According to HSE06, Ge₂Se₈SiSn (P4̄, no. 81) has an average volume per atom of 29 Å³/atom. At the OFR2 level, As₃In₅P₂ (Imm2, no. 44) shows an average volume per atom of 27 Å³/atom. At the HISS+SOC level, MoNTa (P4/nmm, no. 129) shows an average volume per atom of 12 Å³/atom. In experiments on MoNTa (P4/nmm), the volume is 12.34 Å³/atom (diffraction). According to LDA, KTe (Pbam) (-1.6% biaxial strain in the (001) plane) has an average volume per atom of 31 Å³/atom. When unstrained KTe (P63/mmc) is measured, the volume is 42.70 Å³/atom (diffraction). According to r²SCAN, AuSb₂Sn (Cmmm, no. 65) (pressure: 2 GPa) has an average volume per atom of 25 Å³/atom. At the r²SCAN level, AlLaPdZn₂ (Imm2, no. 44) shows an average volume per atom of 20 Å³/atom. At the r²SCAN+SOC level, GaHf₂Nb₂ (I4/mmm, no. 139) shows an average volume per atom of 19 Å³/atom. According to MACE-MPA-0 (machine-learned potential), CaGe₂Sc (Amm2, no. 38) has an average volume per atom of 22 Å³/atom.